Simulation summary

## BaNd2MnO5 (space group I4/mcm), temperature: 300
Boltzmann equation in the hybrid HSE06 results
remark: without scattering by spins
κl,avg (HSE06, T = 300 K): 1.81 W/m·K
lowest directional lattice thermal conductivity at 300 K from the Boltzmann transport equation with HSE06: 1.81 W/m·K
ratio of maximum to minimum directional lattice thermal conductivity at 300 K from the Boltzmann transport equation with HSE06: 1.01

## KHf2SbSe6 (space group P-31m)
r2SCAN results
density: 5.20 g/cm³
ΔE vs. competing phases: -13 meV per atom
cohesive energy (E_coh): 4.40 eV per atom

## WMoSe2S2 (space group P-6m2)
r2SCAN+rVV10 results
density: 7.19 g/cm³
ΔE vs. competing phases: 13 meV per atom
cohesive energy (E_coh): 5.15 eV per atom

## Bi2O2(TeO3) (space group P1)
r2SCAN, of the electrons alone, at long wavelengths results
linear birefringence: 0.095
optical refractive index: 2.287
experiment: Bi2O2(TeO3) (smirnite, Aem2): refractive index 2.35 (at 589 nm, least principal value)

## KF (potassium fluoride) (space group P6_3/mmc)
r2SCAN results
density: 2.57 g/cm³
ΔE vs. competing phases: 37 meV per atom
cohesive energy (E_coh): 3.76 eV per atom
experiment: KF (Fm-3m): density 2.505 g/cm³, cohesive energy 731 kJ/mol (heats of formation)

## SnBi8Se (space group R-3m)
r2SCAN+rVV10 results
lowest Γ-point optical vibrational wavenumber: -86 1/cm
frequency of the highest optical mode at q = 0 neglecting LO–TO splitting: 119 1/cm

## SiHBr (space group P2_1/m)
rev-vdW-DF2 results
calculated energy band gap: 2.07 eV

## Th3Sn2S3 (space group I4/mmm), (110) surface
r2SCAN+rVV10 results
surface energy per unit area: 1.05 J/m2

## Zn2SnSiN4 (space group Pmn2_1)
HSE06 results
Nv*K* for holes (HSE06): 3.3
smallest eigenvalue of the HSE06 hole effective mass tensor: 0.47 mₑ
mh* in the heaviest direction (HSE06): 7.98 mₑ
minimum vertical separation between the two highest valence bands near the VBM (HSE06): 0.07 eV
assured HSE06 complexity factor for holes: 3.3
assured hole density-of-states effective mass (HSE06): 2.58 mₑ

## Ta5Ru3 (space group Im-3m), spin-orbit: if heavy
the Boltzmann equation for a metal (on r2SCAN's electron-phonon coupling, with PBEsol's spin-orbit correction) results
phonon-limited electrical resistivity at 300 K: 40.33 μΩ-cm
electrical resistivity due to phonon scattering at 300 K in the direction of highest conductivity (r²SCAN plus any spin-orbit coupling correction): 40.33 μΩ-cm
resistivity anisotropy ρ_max/ρ_min (r2SCAN, with any spin-orbit correction): 1.00
300 K mean free path of conduction electrons: 6.2 nm
τ_Drude (300 K, r2SCAN, SOC-corrected where applicable): 8.8 fs
300 K resistivity of 8-nm-wide square nanowires from r2SCAN, corrected for spin-orbit interaction where applicable: 70.6 μΩ-cm

## Fr2CsH3 (space group P-3m1), element: H
r2SCAN, harmonic results
r2SCAN frequency of the lowest optical mode at Γ (negative values denote imaginary frequencies): 52 1/cm
highest Γ-point phonon frequency without LO-TO splitting (r2SCAN): 481 1/cm
ω_min at cell-doubling q-points (r2SCAN, negative if imaginary): 6 1/cm
wavenumber of the largest imaginary mode at the r²SCAN level (written as negative, 0 if absent): 0 1/cm
highest frequency in the r²SCAN phonon dispersion: 686 1/cm
average phonon frequency ⟨ω⟩ calculated with r2SCAN: 251 1/cm

## ScAsS(110) slab (space group P4/nmm)
r2SCAN results
work function: 4.47 eV

## Zn2SiO4 (space group I-42m)
r2SCAN results
magnetic moment per atom: 0.00 μB/atom

## Lu2O2(O2) (space group P2_1/c)
r2SCAN results
E_form: -3.18 eV per atom

## Sn4Si2TeSe2S5 (space group P1)
G0W0 with spin-orbit coupling results
calculated energy band gap: 2.27 eV

## ZnIn2SiAs4 (space group I-42m)
HSE06 results
calculated energy band gap: 1.11 eV

## LiGeAsO5 (space group C2/m)
r2SCAN results
incompressibility: 74 GPa

## calcite-type scandium orthoborate, temperature: 300
Boltzmann equation in r2SCAN results
average lattice thermal conductivity at 300 K from the Boltzmann transport equation with r2SCAN: 17.94 W/m·K
smallest principal value of the lattice thermal conductivity tensor at 300 K calculated with the r²SCAN functional: 17.2 W/m·K
max-to-min anisotropy ratio of the phonon thermal conductivity at 300 K from r²SCAN BTE calculations: 1.07
⟨Γ/ω⟩ (phonon BTE, r2SCAN, 300 K): 1.09 %
ratio of coherence conductivity κc to total lattice thermal conductivity κL at 300 K (BTE with the r2SCAN functional): 2.30 %
experiment: thermal conductivity 23 W/(m K) (along c, 300 K, absolute steady-state longitudinal heat flow)

## Hf2TiPt3Zn3(190) slab (space group Cmcm)
r2SCAN results
work function: 4.22 eV

## Cs2RbTaO4 (space group R-3)
PBE0 results
magnetic moment per atom: 0.00 μB/atom

## Fe8Co7Pd (space group Pm-3m)
r2SCAN results
elastic shear modulus: 98 GPa
Young's modulus of elasticity: 251 GPa

## CsScIBr3 (space group P2_1/c)
HSE06 results
calculated energy band gap: 4.20 eV

## ZnMnSnN3 (space group C222), temperature: 300
Boltzmann equation in PET-OMat, on a structure that the potential relaxed and DFT didn't results
remark: without scattering by spins
bb component of the lattice thermal conductivity tensor at 300 K (BTE with MLIP force constants): 12.36 W/m·K
MLIP-based BTE lattice thermal conductivity along c at 300 K: 15.69 W/m·K

## BaCdPbP2(0001) slab (space group R-3m)
r2SCAN results
valence band maximum below the vacuum level: 3.87 eV